Simulation summary

Crystal	Symmetry	Functional	Result	experimental value
Ti₂O (dititanium monoxide)	P321, #150	r2SCAN	energy of formation -1.95 eV/atom	-
K₂ZrS₃	Cmc2₁, #36	PBE	computed band gap 1.89 eV	-
SrFe₂Ge₂	C2/m, #12	r2SCAN	largest atomic moment 2.77 μB; magnetisation 0.00 T; size of the spin polarisation at Fermi level 0.0 %; lead of parallel spins over the best other order -56 meV per magnetic atom	-
BaMn₂Ge₂	I4/mmm, #139	PBE	largest atomic moment 3.17 μB; magnetisation 0.00 T; size of the spin polarisation at Fermi level 0.0 %; lead of parallel spins over the best other order -79 meV per magnetic atom	ordered moment = 3.6 μB (for Mn, 2 K, neutron diffraction)
CsRb₂As	Fm-3m, #225	HSE06	computed band gap 1.45 eV	-
Gd₂CBr	P6₃/mmc, #194	r2SCAN+rVV10	density 7.96 g/cm³; energy above competing phases -60 meV/atom; cohesive energy 5.59 eV/atom; states at Fermi level 0.25 per eV per atom	-
Ba₃MoTc₂O₉	C2/m, #12	r2SCAN+U	density 7.07 g/cm³; energy above competing phases 8 meV/atom	-
RbNaTiO₃	C2/c, #15	r2SCAN+rVV10	energy of formation -2.71 eV/atom	-
BaSe₂ (barium diselenide)	C2/c, #15	GW (G₀W₀@HSE06)	computed band gap 2.45 eV	-
Na₂TiS₃	C2/m, #12	HSE06	computed least direct gap 2.27 eV	-
IrO(OH)	Pmn2₁, #31	r2SCAN+D4	computed band gap 1.79 eV	-
spinel cobalt(II) chromite	-	r2SCANh	band gap by r2SCANh 3.16 eV; excess of the least direct gap over the band gap by r2SCANh 0.02 eV	band gap = 2.5 eV (single crystal, 10 K, optical conductivity onset from reflectivity)
Rb₂HgSe₂	Ibam, #72	r2SCAN+rVV10	computed band gap 1.72 eV	-
Cu₂GaTe₃	Imm2, #44	r2SCAN+rVV10	shear modulus 20 GPa; Young's modulus 55 GPa	-
Cd₃As₂ (tricadmium diarsenide)	I-42d, #122	r2SCAN+rVV10	bulk modulus 53 GPa	Cd3As2 (tetragonal phase I, I41/acd): bulk modulus = 54 GPa (300 K, high-pressure powder XRD)
MgMnPd₂Te₂	P-4m2, #115	r2SCAN	largest atomic moment 4.36 μB; magnetisation 0.00 T; size of the spin polarisation at Fermi level 0.0 %; lead of parallel spins over the best other order -6 meV per magnetic atom	-